GW (G0W0 from PBEsol) gives Bi$_2$PbSnO$_6$ (R$\bar{3}$, no. 148) a calculated band gap of 2.50 eV.
DD-r2SCANH predicts that GaB$_2$N$_2$P (I$\bar{4}$m2, no. 119) has a calculated band gap of 2.05 eV.
HSE gives Nb$_2$VMn$_3$ (P4/mmm, no. 123) a calculated band gap of 0.00 eV.
HSEsol predicts that BaPtZn$_2$Ga (I4mm, no. 107) has a calculated band gap of 0.00 eV.
HSE06+D3(BJ) gives CdO (Fm$\bar{3}$m, no. 225) a calculated band gap of 0.98 eV. In the lab, it shows an optical gap of 2.5 eV (direct).
vdW-DF gives In3AlPAs3 (Cm) a calculated band gap of 0.00 eV.
DD-RSH-CAM gives Ba$_2$In$_2$O$_5$ (C2/m, no. 12) a calculated band gap of 4.35 eV. Measurements on Ba2In2O5 (Ima2) find an optical gap of 2.94 eV (at an unstated temperature, by diffuse reflectance spectroscopy, on a polycrystal).
HISS+SOC predicts that In2Al2N3As (Cm) (on the lattice of In2Al2N3P) has a calculated band gap of 0.43 eV.
GGA-PBEsol predicts that LiGaSe$_2$ (P$\bar{4}$m2, no. 115) has a calculated band gap of 1.29 eV. Experimentally, LiGaSe2 (Pna21) has a band gap of 3.13 eV (295 K, optical transmittance).
HSE predicts that SrCO3 (R3m) (+0.75% uniaxial strain along [0001]) has a calculated band gap of 6.25 eV.
HSE gives rhombohedral Ba$_2$BiTaO$_6$ (-2% biaxial strain in the (10-10) plane) (remark: doubtful: the cells may differ in a second way, such as a distortion that only some of them made, so their differences needn't come from the stated change) a calculated band gap of 3.29 eV. In experiments on Ba2BiTaO6 (R-3), the band gap is 3.2 eV (film, 40 nm, optical absorption).
HSE predicts that SrAu$_2$Al (R$\bar{3}$m, no. 166) has a calculated band gap of 0.00 eV.